{"formula": "NbFe₃Ni₁₂", "sg": "P4/mmm", "xc": "r²SCAN", "atomic volume [Å^3/atom]": 11.2}
{"formula": "YAlN₂", "sg": "Pmc2₁", "xc": "r²SCAN", "atomic volume [Å^3/atom]": 13.8}
{"formula": "TlCuTiS₃", "sg": "Cmc2₁", "xc": "r²SCAN+rVV10", "atomic volume [Å^3/atom]": 20.0}
{"formula": "Ca2Cu3Ga6", "sg": "R-3c", "xc": "r²SCAN", "atomic volume [Å^3/atom]": 17.2}
{"formula": "hexagonal Rb₂GeF₆", "sg": "P6₃mc", "xc": "r²SCAN+rVV10", "atomic volume [Å^3/atom]": 15.7, "experiment": "volume 16.35 Å³/atom (diffraction)"}
{"formula": "Ba₂CaCoCr₂F₁₄", "sg": "C2/c", "xc": "r²SCAN+U", "atomic volume [Å^3/atom]": 13.5}
{"formula": "Sr₂AmZrO₆", "sg": "P4/mmm", "xc": "r²SCAN", "atomic volume [Å^3/atom]": 15.4}
{"formula": "NiAs-type BaO", "xc": "r²SCAN", "atomic volume [Å^3/atom]": 20.5}